Simulation summary

## ScSbO4 (#82), Cd_Sc, 1 out of 8
PBE results
net μ_spin per cell: 1 μB
max. atomic spin moment m_s: 0.198 μB

## titanium aluminide (TiAl) (#12), (001) slab, 8.6-Å-thick slab
PBEsol results
work function Φ: 3.84 eV

## CdHgZnTe3 (P3m1), Bi substituting for Hg, under -2.4% of biaxial strain in the (0001) plane (on the ordered crystal's own axes), 1 in 4
PBEsol results
remark: doubtful
substitution energy: 1.34 eV

## disilicon dinitride oxide (Si2N2O), (110)-oriented slab, thickness ≈ 14 Å
HSE06@PBE results
calculated electronic band gap: 5.28 eV

## ordered SnS1.5Se0.5 (#156)
r²SCAN+D3(BJ) results
unit cell dimension a: 3.701 Å
unit-cell edge length c: 24.03 Å

## ZnHgCd2Te4 (#156)
r2SCAN results
unit cell dimension a: 4.552 Å
unit-cell edge length c: 15.00 Å

## ordered MnSe0.5Te0.5 (#99), atomically thin sheet, 2-layer stack
LDA results
net spin moment: 0.71 μ_B/atom

## Cd4Te3Se (P-43m)
HSE06 results
calculated max. energy gap near E_F: 1.504 eV
calculated occupied-unoccupied gap: 1.504 eV

## ordered Cd0.2Hg0.8S(100) slab (#119), 8.5-Å-thick slab
PBE results
⟨d_NN⟩: 2.512 Å
film thickness (nucleus to nucleus): 6.784 Å
shortest interatomic distance: 2.500 Å

## lead telluride (PbTe) (#194), (010) slab, 11.6-Å-thick slab
PBEsol results
surface formation energy: 0.33 J m-2

## Ga2BaAs2(010) slab (#14), 19.7-Å-thick slab
HSE06@PBE results
calculated smallest direct gap: 1.429 eV

## KO3Cl phase II(11-20) slab (#160), 11.4-Å-thick slab
r2SCAN results
calculated smallest direct gap: 5.861 eV
measured: bulk KO3Cl (P21/m): band gap = 8.0 eV (reflection and photoemission yield spectra)